Relaxed structures from a DFT study of Al on La's site in La2O3 (Ia-3)

They can include metastable forms and reference structures, such as a clean host or a free molecule. Learned potentials proposed many of the starting structures, and made any amorphous part.

A periodic cell (AlLa31O48), relaxed in r2SCAN with forces of up to 0.16 eV/Å left:
80
Lattice="0 0 -11.3787 0 11.3787 0 11.3787 0 0" pbc="T T T"
La 8.529 2.53 -11.375
La 5.622 5.721 -11.376
La 11.354 11.363 -11.359
La 5.667 0.051 -11.271
La 2.774 8.995 -11.216
O 4.387 1.78 -10.615
O 7.244 4.262 -10.226
O 1.567 7.139 -10.208
O 9.673 9.93 -10.211
O 10.217 1.595 -9.905
O 1.096 4.114 -9.918
O 6.705 7.395 -9.917
O 1.217 10.077 -9.903
O 4.175 4.584 -9.778
O 9.835 6.823 -9.821
O 7.189 1.189 -9.746
O 4.175 10.332 -9.394
La 5.643 2.832 -8.929
La 11.314 8.508 -8.864
La 8.863 -0.001 -8.514
La 2.474 5.682 -8.543
La 8.158 5.685 -8.538
La 0.026 2.815 -8.244
La 5.636 8.591 -8.155
Al 3.482 11.242 -7.937
O 1.904 0.596 -7.386
O 4.513 1.277 -7.359
O 9.922 4.478 -7.348
O 4.193 6.9 -7.282
O 7.144 10.203 -7.247
O 6.822 4.071 -7.146
O 1.121 7.221 -7.132
O 10.188 9.767 -7.139
O 9.937 1.444 -6.851
O 1.599 4.083 -6.874
O 7.222 7.165 -6.867
O 4.024 9.996 -6.726
La 0.109 11.267 -5.751
La 2.911 2.406 -5.739
La 8.544 3.141 -5.712
La 11.377 5.637 -5.689
La 5.665 5.678 -5.7
La 2.805 8.186 -5.677
La 8.543 8.835 -5.673
La 5.768 11.35 -5.624
O 4.093 4.174 -4.579
O 7.304 1.452 -4.528
O 9.792 7.107 -4.548
O 1.605 9.877 -4.46
O 1.204 1.567 -4.325
O 10.184 4.077 -4.257
O 4.505 7.267 -4.22
O 6.854 9.766 -4.205
O 4.26 1.152 -4.117
O 7.135 4.512 -4.128
O 1.438 6.82 -4.132
O 9.951 10.19 -4.118
La 0.007 8.512 -3.152
La 5.693 2.844 -3.139
La 8.832 5.68 -2.853
La 3.154 5.705 -2.844
La 2.533 11.365 -2.804
La 8.219 11.362 -2.811
La 11.363 2.824 -2.556
La 5.63 8.557 -2.465
O 9.901 1.172 -1.595
O 1.414 4.538 -1.637
O 7.102 6.85 -1.602
O 6.875 1.567 -1.45
O 4.51 4.182 -1.518
O 10.175 7.281 -1.473
O 1.187 9.781 -1.456
O 4.207 10.247 -1.444
O 1.555 1.464 -1.2
O 9.779 4.221 -1.19
O 7.246 9.909 -1.162
O 4.051 7.202 -1.12
La 2.818 3.199 -0.044
La 11.35 5.701 -0.019
La 8.482 8.21 -0.005

A periodic cell (AlLa63O96, charge +2), relaxed in r2SCAN:
160
Lattice="-11.3787 -11.3787 0 -11.3787 0 -11.3787 0 -11.3787 -11.3787" pbc="T T T"
O -12.771 -12.83 -21.566
O -15.879 -15.467 -21.295
O -18.541 -18.172 -21.171
La -14.593 -17.102 -19.906
La -13.87 -11.382 -19.904
La -17.07 -14.219 -19.583
La -11.339 -8.554 -19.6
Al -8.158 -11.369 -19.152
O -18.406 -21.416 -18.728
O -15.589 -12.537 -18.663
O -9.724 -10.639 -18.731
O -18.544 -15.895 -18.646
O -15.961 -18.705 -18.524
O -12.55 -13.003 -18.527
O -12.885 -9.932 -18.251
O -21.167 -18.614 -18.236
O -15.497 -15.627 -18.225
La -14.234 -19.577 -17.074
La -22.749 -17.076 -17.072
La -17.084 -17.076 -17.082
La -19.911 -14.548 -17.064
La -14.242 -13.915 -17.055
La -11.362 -11.443 -17.056
La -11.393 -17.08 -17.04
La -8.516 -8.877 -17.05
O -15.492 -21.293 -15.905
O -18.678 -18.566 -15.921
O -12.975 -15.612 -15.89
O -9.799 -12.851 -15.864
O -15.464 -9.904 -15.931
O -10.196 -9.778 -15.664
O -12.56 -18.649 -15.601
O -18.234 -15.498 -15.6
O -15.911 -12.957 -15.612
O -12.534 -7.269 -15.615
O -15.627 -18.227 -15.476
O -21.3 -15.914 -15.478
O -9.923 -15.89 -15.49
O -12.831 -12.556 -15.492
O -7.133 -10.204 -15.528
La -17.062 -19.897 -14.53
La -11.389 -14.231 -14.52
La -19.587 -17.076 -14.238
La -13.919 -17.06 -14.211
La -14.529 -11.367 -14.237
La -8.847 -11.382 -14.21
La -3.17 -11.369 -14.211
La -13.886 -5.685 -14.221
La -11.37 -19.856 -13.917
La -17.048 -14.213 -13.915
La -5.682 -14.209 -13.876
La -11.365 -8.529 -13.905
O -9.937 -18.179 -12.996
O -7.13 -12.507 -12.958
O -12.813 -10.205 -12.973
O -12.817 -21.605 -12.929
O -15.627 -15.899 -12.944
O -18.538 -12.577 -12.94
O -15.864 -9.79 -12.867
O -9.914 -6.83 -12.949
O -12.565 -15.472 -12.823
O -10.201 -12.948 -12.831
O -4.507 -9.773 -12.831
O -6.849 -7.252 -12.831
O -12.525 -4.096 -12.822
O -21.603 -12.943 -12.744
O -15.47 -12.834 -12.572
O -9.774 -9.898 -12.558
O -12.972 -18.528 -12.538
O -18.692 -15.583 -12.525
O -7.253 -15.569 -12.537
O -4.062 -12.82 -12.51
O -12.938 -7.139 -12.535
La -11.415 -22.627 -11.458
La -19.903 -13.932 -11.466
La -8.517 -19.53 -11.411
La -11.398 -17.051 -11.368
La -5.681 -17.052 -11.382
La -14.233 -14.515 -11.373
La -8.528 -13.884 -11.366
La -11.363 -11.367 -11.374
La -5.681 -11.364 -11.355
La -17.052 -11.289 -11.422
La -14.2 -8.858 -11.38
La -2.865 -8.817 -11.358
La -8.53 -8.194 -11.368
La -11.376 -5.695 -11.384
La -5.698 -5.673 -11.364
La -14.207 -3.16 -11.374
O -18.368 -9.645 -10.619
O -9.803 -15.596 -10.216
O -12.951 -12.825 -10.215
O -7.259 -9.896 -10.21
O -15.497 -7.169 -10.227
O -4.104 -7.1 -10.207
O -9.819 -4.11 -10.18
O -10.256 -18.641 -9.9
O -16.01 -15.365 -9.9
O -6.839 -12.946 -9.909
O -12.52 -9.78 -9.907
O -1.142 -9.78 -9.924
O -10.208 -7.229 -9.906
O -12.873 -15.881 -9.785
O -18.502 -12.829 -9.773
O -9.908 -12.529 -9.783
O -15.575 -10.244 -9.802
O -4.2 -10.196 -9.775
O -7.153 -6.826 -9.774
O -12.838 -4.53 -9.733
O -19.822 -12.196 -9.402
La -11.376 -14.212 -8.859
La -17.112 -8.575 -8.947
La -5.688 -8.519 -8.842
La -11.454 -2.956 -8.786
La -8.867 -17.061 -8.54
La -13.876 -11.367 -8.533
La -8.202 -11.367 -8.525
La -8.858 -5.681 -8.515
La -3.167 -5.668 -8.518
La -11.373 -8.523 -8.194
La -5.694 -2.837 -8.132
O -15.619 -12.539 -7.253
O -9.912 -10.208 -7.259
O -1.434 -6.876 -7.327
O -12.858 -6.846 -7.267
O -7.158 -4.473 -7.253
O -10.223 -15.496 -7.142
O -12.532 -12.956 -7.134
O -6.84 -9.777 -7.145
O -4.509 -7.246 -7.146
O -10.246 -4.123 -7.132
O -4.133 -4.185 -6.854
O -7.273 -12.832 -6.841
O -12.953 -9.908 -6.835
O -9.785 -7.137 -6.847
O -7.43 -1.325 -6.827
La -14.194 -13.885 -5.678
La -17.009 -11.369 -5.658
La -11.367 -11.361 -5.677
La -5.679 -11.367 -5.694
La -8.523 -8.847 -5.686
La -2.826 -8.21 -5.699
La -5.686 -5.685 -5.668
La -8.57 -3.169 -5.656
O -9.787 -12.834 -4.481
O -7.262 -7.131 -4.538
O -1.565 -4.221 -4.53
O -10.207 -9.78 -4.217
O -6.843 -4.063 -4.227
O -4.527 -1.555 -4.225
O -12.836 -12.536 -4.077
O -7.142 -10.21 -4.086
O -4.208 -6.836 -4.114
La -11.372 -14.221 -3.165
La -5.676 -8.511 -3.169
La -8.843 -11.347 -2.844
La -8.195 -5.656 -2.844
O -4.191 -4.495 -1.572
O -6.833 -7.194 -1.509
O -9.814 -9.882 -1.179

A periodic cell (AlLa31O48, charge +2), relaxed in r2SCAN with forces of up to 0.27 eV/Å left:
80
Lattice="0 0 -11.3787 0 11.3787 0 11.3787 0 0" pbc="T T T"
La 0.002 5.728 -11.357
La 8.575 8.239 -11.362
La 0.089 0.086 -11.342
La 2.809 3.179 -11.346
O 7.22 4.192 -10.185
O 1.605 7.232 -10.202
O 9.925 9.943 -10.225
O 3.932 1.308 -9.989
O 10.205 1.603 -9.931
O 1.18 4.165 -9.911
O 6.833 7.313 -9.922
O 4.454 9.918 -9.895
O 7.13 1.169 -9.832
O 4.242 4.492 -9.778
O 9.93 6.908 -9.726
O 1.782 10.501 -9.701
Al 3.351 11.185 -9.223
La 5.742 2.879 -8.964
La 0.073 8.601 -8.848
La 8.876 0.01 -8.557
La 2.517 5.724 -8.517
La 8.203 5.715 -8.535
La 11.349 2.878 -8.214
La 5.709 8.545 -8.246
O 3.991 0.033 -7.505
O 4.216 6.962 -7.282
O 7.145 10.207 -7.292
O 1.298 1.343 -7.157
O 9.848 4.559 -7.247
O 10.225 9.8 -7.175
O 6.699 3.973 -7.139
O 1.148 7.3 -7.141
O 9.707 1.457 -6.867
O 7.256 7.143 -6.879
O 4.007 10.044 -6.867
O 1.593 4.277 -6.842
La 11.373 0.024 -5.735
La 2.718 2.463 -5.729
La 8.525 3.181 -5.682
La 5.64 5.702 -5.701
La 11.358 5.698 -5.688
La 8.571 8.85 -5.714
La 2.78 8.209 -5.647
La 5.818 11.335 -5.633
O 4.064 4.214 -4.558
O 7.268 1.452 -4.531
O 9.783 7.166 -4.514
O 1.582 9.941 -4.511
O 4.246 1.159 -4.277
O 6.842 9.801 -4.255
O 1.194 1.639 -4.217
O 10.207 4.114 -4.216
O 4.51 7.288 -4.232
O 7.115 4.55 -4.11
O 1.462 6.889 -4.115
O 9.901 10.215 -4.11
La 5.656 2.861 -3.208
La 11.363 8.566 -3.155
La 2.54 0.02 -2.876
La 3.152 5.669 -2.858
La 8.259 0.018 -2.84
La 8.855 5.703 -2.835
La 0.015 2.889 -2.51
La 5.702 8.52 -2.525
O 9.953 1.182 -1.571
O 7.157 6.87 -1.562
O 4.256 10.232 -1.613
O 6.845 1.598 -1.477
O 1.467 4.555 -1.539
O 4.513 4.084 -1.447
O 10.214 7.302 -1.442
O 1.189 9.827 -1.432
O 1.64 1.491 -1.187
O 4.113 7.152 -1.173
O 9.796 4.258 -1.134
O 7.291 9.95 -1.147
La 5.737 0.017 -0.075
La 2.863 8.851 -0.067
La 8.564 2.528 -0.022
La 5.687 5.697 -0.026

A periodic cell (AlLa31O48, charge +2), relaxed in r2SCAN with forces of up to 0.22 eV/Å left:
80
Lattice="0 0 -11.3787 0 11.3787 0 11.3787 0 0" pbc="T T T"
La 5.666 0.036 -11.369
La 2.847 3.114 -11.335
O 7.256 4.218 -10.231
O 1.574 7.288 -10.176
O 9.974 9.919 -10.207
O 4.073 1.345 -10.048
O 10.196 1.598 -9.961
O 6.788 7.321 -9.96
O 1.157 4.138 -9.945
O 7.158 1.145 -9.816
O 4.215 4.5 -9.804
O 9.905 6.853 -9.747
O 4.252 10.055 -9.735
La 5.668 2.805 -8.878
La 11.307 8.434 -8.799
O 1.863 0.047 -8.528
La 2.516 5.679 -8.541
La 8.161 5.673 -8.532
Al 3.725 11.371 -8.514
La 8.873 11.362 -8.549
La 11.353 2.856 -8.279
La 5.646 8.546 -8.225
O 1.485 0.993 -7.438
O 4.425 1.293 -7.375
O 9.905 4.505 -7.315
O 4.197 6.88 -7.293
O 7.153 10.184 -7.31
O 10.195 9.742 -7.153
O 6.804 4.05 -7.15
O 1.144 7.231 -7.146
O 4.059 10.037 -7.053
O 9.841 1.426 -6.887
O 1.588 4.133 -6.902
O 7.227 7.142 -6.873
La 2.886 2.432 -5.774
La 8.533 3.138 -5.712
La 0.017 5.644 -5.684
La 5.66 5.679 -5.707
La 2.833 8.247 -5.738
La 8.522 8.813 -5.696
La 5.694 11.319 -5.729
La 11.36 11.285 -5.689
O 7.268 1.431 -4.559
O 4.068 4.164 -4.589
O 9.813 7.128 -4.527
O 1.592 9.899 -4.491
O 1.187 1.573 -4.339
O 4.503 7.287 -4.255
O 4.227 1.128 -4.181
O 10.207 4.075 -4.245
O 6.847 9.768 -4.24
O 7.133 4.513 -4.125
O 1.47 6.844 -4.125
O 9.926 10.192 -4.103
La 5.677 2.823 -3.205
La 0.01 8.5 -3.16
La 3.16 5.654 -2.883
La 8.851 5.67 -2.86
La 2.538 11.371 -2.868
La 8.188 11.358 -2.863
La 0.028 2.857 -2.566
La 5.701 8.518 -2.535
O 9.954 1.122 -1.585
O 1.465 4.519 -1.59
O 7.153 6.852 -1.587
O 4.239 10.199 -1.566
O 6.828 1.569 -1.471
O 4.503 4.062 -1.465
O 10.205 7.269 -1.458
O 1.201 9.789 -1.337
O 1.604 1.458 -1.208
O 9.823 4.215 -1.181
O 4.072 7.163 -1.155
O 7.275 9.919 -1.136
La 11.35 0.112 -0.064
La 8.511 2.534 -0.023
La 0.012 5.69 -0.038
La 5.687 5.655 -0.023
La 8.533 8.215 -0.012
La 2.933 8.829 -0.046

A periodic cell (AlLa31O48, charge -1, atomic moments summing to 0.4 μB), relaxed in r2SCAN with forces of up to 0.14 eV/Å left:
80
Lattice="0 0 -11.3787 0 11.3787 0 11.3787 0 0" pbc="T T T"
La 5.625 5.715 -11.375
La 0.018 11.337 -11.372
La 2.793 3.096 -11.342
La 2.821 8.89 -11.339
La 5.612 11.303 -11.318
O 4.844 9.403 -10.256
O 7.212 4.193 -10.24
O 1.587 7.084 -10.228
O 9.698 9.918 -10.23
O 10.201 1.581 -9.911
O 1.146 4.075 -9.93
O 6.877 7.193 -9.894
O 1.317 10.065 -9.942
O 7.104 1.155 -9.785
O 4.192 4.456 -9.78
O 9.896 6.814 -9.831
O 3.865 1.171 -9.718
La 11.368 8.527 -8.896
La 5.667 2.817 -8.835
La 8.189 5.659 -8.561
La 2.506 5.699 -8.533
La 8.83 11.371 -8.543
La 5.641 8.594 -8.287
La 0.051 2.792 -8.233
Al 3.362 0.507 -8.085
O 1.749 1.061 -7.442
O 9.932 4.475 -7.307
O 4.208 6.925 -7.301
O 7.108 10.215 -7.263
O 3.923 10.323 -7.337
O 6.831 4.054 -7.165
O 1.148 7.262 -7.163
O 10.18 9.792 -7.195
O 4.446 1.64 -7.086
O 9.874 1.443 -6.874
O 1.567 4.215 -6.861
O 7.271 7.126 -6.869
La 0.045 11.306 -5.775
La 8.538 3.132 -5.708
La 5.686 5.703 -5.706
La 11.361 5.697 -5.718
La 2.85 8.266 -5.698
La 8.507 8.863 -5.712
La 2.824 2.579 -5.615
La 5.587 11.313 -5.641
O 9.769 7.133 -4.551
O 1.506 9.876 -4.598
O 7.246 1.441 -4.531
O 4.103 4.24 -4.523
O 1.113 1.563 -4.295
O 4.512 7.208 -4.261
O 10.208 4.088 -4.243
O 6.898 9.768 -4.226
O 9.926 10.239 -4.165
O 4.199 1.253 -4.087
O 7.157 4.513 -4.146
O 1.471 6.864 -4.148
La 5.686 2.837 -3.161
La 11.35 8.537 -3.205
La 3.147 5.68 -2.85
La 8.833 5.685 -2.859
La 2.527 11.309 -2.912
La 8.183 11.357 -2.851
La 5.584 8.587 -2.561
La 11.356 2.799 -2.526
O 9.89 1.153 -1.601
O 1.458 4.46 -1.558
O 7.095 6.827 -1.601
O 10.185 7.264 -1.482
O 1.132 9.785 -1.542
O 4.171 10.3 -1.546
O 6.815 1.562 -1.446
O 4.486 4.05 -1.414
O 1.597 1.441 -1.171
O 9.766 4.204 -1.18
O 4.033 7.131 -1.22
O 7.217 9.926 -1.172
La 8.5 2.486 -0.006
La 11.358 5.678 -0.019
La 8.467 8.194 -0.017

A periodic cell (AlLa63O96, charge -1, atomic moments summing to 0.4 μB), relaxed in r2SCAN:
160
Lattice="-11.3787 -11.3787 0 -11.3787 0 -11.3787 0 -11.3787 -11.3787" pbc="T T T"
O -13.04 -12.835 -21.609
O -15.94 -15.499 -21.306
O -18.543 -18.299 -21.168
La -14.564 -17.069 -19.926
La -13.888 -11.375 -19.92
La -17.063 -14.217 -19.585
La -11.304 -8.575 -19.597
Al -19.379 -22.23 -19.446
O -9.612 -10.295 -18.796
O -18.523 -15.913 -18.66
O -15.605 -12.526 -18.651
O -15.935 -18.663 -18.519
O -12.551 -12.957 -18.543
O -18.293 -21.108 -18.446
O -21.168 -18.528 -18.229
O -15.472 -15.597 -18.236
O -12.863 -9.922 -18.241
La -14.234 -19.584 -17.051
La -11.376 -17.04 -17.071
La -19.919 -14.552 -17.074
La -14.221 -13.872 -17.067
La -11.31 -11.428 -17.132
La -17.054 -17.033 -17.045
La -5.774 -11.425 -17.006
La -8.538 -8.784 -16.978
O -15.517 -21.292 -15.894
O -18.634 -18.476 -15.891
O -12.968 -15.587 -15.895
O -9.859 -12.857 -15.924
O -15.481 -9.919 -15.922
O -10.237 -9.808 -15.651
O -12.538 -18.635 -15.591
O -18.227 -15.447 -15.605
O -15.913 -12.962 -15.594
O -12.541 -7.282 -15.621
O -15.592 -18.204 -15.48
O -21.303 -15.911 -15.504
O -9.89 -15.871 -15.497
O -12.833 -12.504 -15.519
O -7.166 -10.106 -15.43
La -11.389 -14.204 -14.553
La -17.052 -19.883 -14.517
La -8.817 -11.425 -14.263
La -19.596 -17.038 -14.207
La -13.897 -17.048 -14.206
La -14.571 -11.377 -14.215
La -3.169 -11.377 -14.228
La -13.915 -5.692 -14.239
La -5.758 -14.173 -13.965
La -11.382 -19.911 -13.885
La -17.099 -14.189 -13.853
La -11.39 -8.557 -13.902
O -12.845 -21.57 -12.977
O -18.558 -12.458 -12.993
O -12.855 -10.227 -12.956
O -9.931 -6.865 -12.981
O -9.897 -18.258 -12.907
O -15.622 -15.886 -12.944
O -21.615 -12.947 -12.907
O -7.166 -12.513 -12.887
O -12.556 -4.109 -12.86
O -12.548 -15.469 -12.829
O -10.217 -12.966 -12.844
O -15.942 -9.801 -12.835
O -4.522 -9.788 -12.825
O -6.853 -7.244 -12.816
O -18.689 -15.598 -12.572
O -7.3 -15.613 -12.557
O -4.129 -12.843 -12.561
O -9.797 -9.916 -12.55
O -12.988 -7.17 -12.554
O -12.956 -18.513 -12.529
O -15.501 -12.808 -12.52
La -11.377 -17.052 -11.374
La -14.249 -14.535 -11.355
La -8.53 -13.887 -11.374
La -11.375 -11.369 -11.383
La -5.677 -11.38 -11.372
La -14.258 -8.876 -11.384
La -2.836 -8.854 -11.373
La -8.542 -8.201 -11.385
La -11.395 -5.697 -11.389
La -14.256 -3.182 -11.407
La -11.358 -0.029 -11.357
La -8.569 -19.643 -11.323
La -19.934 -13.858 -11.332
La -17.143 -11.428 -11.311
La -5.723 -5.634 -11.342
O -17.896 -13.337 -10.275
O -9.783 -15.607 -10.209
O -12.972 -12.827 -10.213
O -7.277 -9.907 -10.222
O -15.516 -7.167 -10.21
O -4.124 -7.146 -10.237
O -9.796 -4.272 -10.227
O -10.211 -18.653 -9.915
O -15.849 -15.522 -9.871
O -6.846 -12.959 -9.896
O -12.565 -9.789 -9.912
O -1.142 -9.779 -9.906
O -10.234 -7.282 -9.918
O -10.054 -1.305 -9.935
O -12.826 -15.897 -9.79
O -9.917 -12.531 -9.797
O -15.652 -10.215 -9.786
O -4.217 -10.205 -9.782
O -7.165 -6.83 -9.768
O -12.873 -4.556 -9.828
O -18.881 -10.192 -9.704
La -11.382 -14.211 -8.868
La -5.691 -8.524 -8.877
La -11.379 -2.843 -8.883
La -17.075 -8.549 -8.81
La -8.854 -17.063 -8.533
La -13.921 -11.369 -8.524
La -8.203 -11.37 -8.537
La -8.876 -5.662 -8.525
La -3.172 -5.689 -8.536
La -5.736 -2.761 -8.275
La -11.394 -8.521 -8.207
O -15.639 -12.529 -7.253
O -9.925 -10.21 -7.291
O -1.428 -6.892 -7.304
O -12.858 -6.837 -7.265
O -7.174 -4.421 -7.281
O -7.453 -1.039 -7.327
O -10.22 -15.489 -7.166
O -12.549 -12.948 -7.17
O -6.851 -9.793 -7.161
O -4.515 -7.291 -7.165
O -10.222 -4.09 -7.135
O -7.274 -12.842 -6.853
O -12.979 -9.905 -6.848
O -9.808 -7.14 -6.846
O -4.114 -4.233 -6.85
La -14.241 -13.896 -5.708
La -11.39 -11.374 -5.7
La -5.698 -11.379 -5.69
La -8.542 -8.861 -5.701
La -2.825 -8.222 -5.71
La -5.696 -5.681 -5.719
La -0.017 -5.689 -5.707
La -8.509 -3.087 -5.68
O -9.804 -12.843 -4.574
O -1.595 -4.238 -4.552
O -7.282 -7.169 -4.534
O -10.236 -9.778 -4.239
O -6.854 -4.184 -4.247
O -4.464 -1.588 -4.227
O -12.831 -12.528 -4.117
O -7.159 -10.214 -4.133
O -4.229 -6.862 -4.135
La -11.389 -14.221 -3.189
La -5.698 -8.543 -3.184
La -8.885 -11.381 -2.866
La -8.213 -5.706 -2.854
O -4.261 -4.553 -1.608
O -6.88 -7.336 -1.429
O -9.768 -9.918 -1.153
La -5.709 -5.701 -0.022

A periodic cell (AlLa63O96, charge +3, atomic moments summing to 0.9 μB), relaxed in r2SCAN with forces of up to 0.18 eV/Å left:
160
Lattice="-11.3787 -11.3787 0 -11.3787 0 -11.3787 0 -11.3787 -11.3787" pbc="T T T"
La -11.37 -11.343 -22.705
O -12.894 -12.834 -21.583
O -15.904 -15.497 -21.303
O -18.54 -18.427 -21.182
La -14.519 -17.045 -19.906
La -13.886 -11.388 -19.899
La -17.067 -14.227 -19.593
Al -8.685 -11.742 -19.6
La -11.344 -8.561 -19.603
O -9.648 -10.462 -18.822
O -18.531 -15.936 -18.674
O -15.595 -12.547 -18.655
O -15.888 -18.652 -18.562
O -12.54 -12.989 -18.526
O -18.009 -20.972 -18.389
O -21.17 -18.59 -18.263
O -15.491 -15.616 -18.224
O -12.862 -9.929 -18.243
La -14.224 -19.61 -17.061
La -17.08 -17.069 -17.067
La -19.921 -14.556 -17.084
La -14.229 -13.918 -17.069
La -11.335 -11.444 -17.084
La -5.72 -11.382 -17.052
La -8.505 -8.878 -17.081
O -15.46 -9.906 -15.951
O -15.533 -21.335 -15.936
O -18.679 -18.54 -15.91
O -12.975 -15.628 -15.89
O -9.797 -12.872 -15.878
O -10.209 -9.809 -15.678
O -12.559 -18.697 -15.582
O -18.225 -15.477 -15.612
O -15.888 -12.95 -15.595
O -12.536 -7.272 -15.637
O -15.621 -18.251 -15.493
O -21.302 -15.914 -15.499
O -9.924 -15.922 -15.473
O -12.809 -12.533 -15.518
O -7.168 -10.237 -15.492
La -17.082 -19.915 -14.548
La -11.388 -14.241 -14.537
La -14.482 -11.341 -14.31
La -19.593 -17.057 -14.225
La -13.923 -17.074 -14.217
La -8.863 -11.399 -14.209
La -3.179 -11.391 -14.215
La -13.886 -5.687 -14.246
La -11.406 -19.926 -13.898
La -17.078 -14.219 -13.92
La -5.688 -14.229 -13.881
La -11.349 -8.528 -13.933
O -15.632 -15.868 -12.968
O -7.148 -12.547 -12.956
O -12.816 -10.199 -12.986
O -9.904 -6.846 -12.975
O -12.793 -21.636 -12.915
O -9.901 -18.239 -12.931
O -18.508 -12.509 -12.882
O -15.857 -9.734 -12.893
O -12.541 -4.099 -12.854
O -12.571 -15.481 -12.829
O -10.221 -12.974 -12.831
O -4.509 -9.789 -12.849
O -6.847 -7.242 -12.844
O -21.562 -12.996 -12.738
O -9.788 -9.913 -12.561
O -12.927 -7.14 -12.567
O -12.962 -18.541 -12.546
O -7.259 -15.631 -12.525
O -18.687 -15.534 -12.509
O -15.478 -12.766 -12.549
O -4.093 -12.848 -12.539
La -16.903 -11.303 -11.564
La -8.629 -19.485 -11.458
La -11.43 -17.042 -11.363
La -14.233 -14.529 -11.376
La -19.931 -13.862 -11.356
La -8.531 -13.904 -11.368
La -11.37 -11.378 -11.383
La -5.687 -11.379 -11.37
La -2.855 -8.855 -11.367
La -14.15 -8.819 -11.398
La -8.533 -8.207 -11.384
La -17.043 -5.703 -11.385
La -11.357 -5.678 -11.402
La -5.717 -5.672 -11.376
La -14.209 -3.174 -11.382
O -9.801 -15.627 -10.214
O -12.976 -12.83 -10.224
O -7.266 -9.911 -10.222
O -15.454 -7.149 -10.2
O -4.103 -7.103 -10.226
O -9.774 -4.188 -10.224
O -10.245 -18.648 -9.941
O -16.033 -15.345 -9.919
O -6.846 -12.96 -9.916
O -15.625 -10.203 -9.866
O -12.547 -9.799 -9.915
O -1.139 -9.795 -9.908
O -10.221 -7.263 -9.92
O -12.889 -15.876 -9.807
O -18.216 -12.509 -9.813
O -9.919 -12.547 -9.792
O -4.209 -10.205 -9.786
O -7.156 -6.842 -9.791
O -12.829 -4.532 -9.795
O -18.708 -11.199 -9.452
O -9.727 -1.166 -9.446
La -11.38 -14.216 -8.861
La -5.694 -8.53 -8.861
La -16.95 -8.506 -8.811
La -11.375 -2.879 -8.817
La -8.858 -17.086 -8.538
La -13.901 -11.38 -8.544
La -8.205 -11.379 -8.538
La -8.871 -5.708 -8.533
La -3.185 -5.677 -8.535
La -11.378 -8.54 -8.203
La -5.706 -2.835 -8.155
O -15.675 -12.53 -7.268
O -9.918 -10.226 -7.258
O -12.845 -6.868 -7.252
O -1.449 -6.865 -7.342
O -7.161 -4.478 -7.281
O -10.21 -15.512 -7.174
O -12.562 -12.956 -7.161
O -4.517 -7.241 -7.167
O -6.848 -9.787 -7.148
O -10.249 -4.152 -7.131
O -7.704 -1.342 -7.095
O -7.273 -12.85 -6.852
O -12.975 -9.93 -6.854
O -4.163 -4.166 -6.885
O -9.791 -7.169 -6.848
La -11.373 -17.074 -5.708
La -14.223 -13.88 -5.68
La -11.381 -11.384 -5.691
La -5.687 -11.385 -5.707
La -8.539 -8.872 -5.69
La -2.821 -8.202 -5.727
La -11.39 -5.726 -5.667
La -5.698 -5.68 -5.698
La -8.594 -3.184 -5.698
O -1.577 -4.219 -4.557
O -9.79 -12.849 -4.502
O -7.267 -7.138 -4.543
O -10.219 -9.812 -4.194
O -6.864 -4.078 -4.24
O -4.551 -1.58 -4.232
O -12.845 -12.545 -4.099
O -7.143 -10.231 -4.086
O -4.216 -6.832 -4.148
La -11.378 -14.233 -3.174
La -5.678 -8.505 -3.228
La -8.851 -11.376 -2.852
La -8.19 -5.665 -2.867
O -4.224 -4.558 -1.571
O -6.864 -7.303 -1.469
O -9.723 -9.937 -1.096

A periodic cell (AlLa31O48), relaxed in r2SCAN:
80
Lattice="0 0 -11.3787 0 11.3787 0 11.3787 0 0" pbc="T T T"
La 5.63 5.692 -11.36
La 8.486 8.19 -11.377
La 0.001 11.34 -11.353
La 2.789 3.102 -11.346
La 2.811 8.882 -11.341
La 5.608 11.309 -11.32
O 4.834 9.413 -10.263
O 7.215 4.188 -10.235
O 1.59 7.084 -10.229
O 9.709 9.913 -10.217
O 10.196 1.585 -9.907
O 1.149 4.069 -9.933
O 6.875 7.195 -9.892
O 1.318 10.06 -9.937
O 7.104 1.148 -9.793
O 4.189 4.441 -9.79
O 9.898 6.814 -9.831
O 3.875 1.145 -9.707
La 11.364 8.521 -8.894
La 5.668 2.819 -8.845
La 2.504 5.676 -8.552
La 8.185 5.663 -8.559
La 8.845 11.372 -8.541
La 5.649 8.594 -8.293
La 0.059 2.785 -8.229
Al 3.375 0.496 -8.071
O 1.77 1.054 -7.42
O 9.928 4.466 -7.315
O 4.2 6.922 -7.318
O 7.117 10.24 -7.264
O 3.934 10.319 -7.28
O 6.824 4.065 -7.16
O 1.16 7.25 -7.16
O 10.193 9.784 -7.171
O 4.47 1.634 -7.088
O 9.888 1.439 -6.864
O 1.57 4.206 -6.859
O 7.263 7.142 -6.865
La 2.802 8.228 -5.76
La 0.055 11.311 -5.763
La 8.545 3.147 -5.711
La 5.684 5.72 -5.712
La 11.341 5.679 -5.727
La 8.502 8.862 -5.712
La 5.651 11.373 -5.688
La 2.82 2.568 -5.619
O 7.241 1.439 -4.577
O 1.608 9.898 -4.578
O 4.102 4.25 -4.518
O 9.765 7.141 -4.549
O 1.113 1.571 -4.277
O 4.489 7.322 -4.284
O 10.2 4.097 -4.239
O 1.465 6.863 -4.183
O 6.791 9.784 -4.247
O 9.926 10.227 -4.159
O 4.208 1.175 -4.104
O 7.14 4.522 -4.141
La 5.681 2.839 -3.167
La 11.36 8.529 -3.195
La 8.83 5.684 -2.857
La 2.481 11.362 -2.854
La 3.134 5.689 -2.849
La 8.169 11.362 -2.846
La 11.334 2.811 -2.52
La 5.626 8.545 -2.492
O 9.875 1.148 -1.608
O 1.461 4.465 -1.566
O 7.097 6.832 -1.587
O 4.18 10.271 -1.614
O 6.805 1.558 -1.465
O 10.193 7.266 -1.485
O 1.123 9.802 -1.534
O 4.483 4.044 -1.428
O 1.584 1.444 -1.167
O 9.762 4.206 -1.181
O 4.047 7.118 -1.216
O 7.229 9.921 -1.171
La 8.496 2.482 -0.01
La 11.358 5.674 -0.017
